orthorhombic TiZr3 in Pmm2, no. 25 | r2SCAN meta-GGA | V/N 22.0 Å3/atom
Cs2O8IBr in I-4m2 | r2SCAN+D3(BJ)-ATM | lowest zone-center optical phonon frequency (negative if imaginary) -44.89 1/cm | relative permittivity εr (electronic contribution, averaged over directions) 2.492 | long-wavelength index of refraction (isotropic average) 1.579 | birefringence (ne − no) -0.008
rock-salt calcium monoselenide in Fm-3m, no. 225 | SCAN | V/N 26.1 Å3/atom
tetragonal Pd6Au2Zn3Cd in I4mm, no. 107 | GGA-PBEsol | lowest zone-center optical phonon frequency (negative if imaginary) 73.54 1/cm
monoclinic W7Cu in C2/m, no. 12 | r2SCAN+SOC | DOS within ~0.2 eV of EF 0.367 states/eV per atom
orthorhombic Pt3Mg in Cmmm, no. 65 | PET-OMat-S (machine-learned potential) | ΔHf -0.54 eV per atom [experiment: Pt3Mg (Pm-3m): formation enthalpy -178 kJ/mol (at 298 K, by solution calorimetry)]
orthorhombic Lu2S2Te in Immm, no. 71 | GGA-PBEsol (remark: without LO-TO splitting) | highest phonon wavenumber at q = 0 (without LO–TO splitting) 318 1/cm
rhombohedral zinc monosulfide in R3m, no. 160, +4.5% biaxial strain in the (0001) plane, other dimensions held | HSE06 hybrid DFT | calculated minimum direct band gap 2.807 eV | elastic strain energy 41.12 meV atom⁻¹ | mean biaxial stress (tension positive) 6.633 GPa [experiment: unstrained ZnS (zincblende, F-43m): band gap 3.7 eV (300 K)]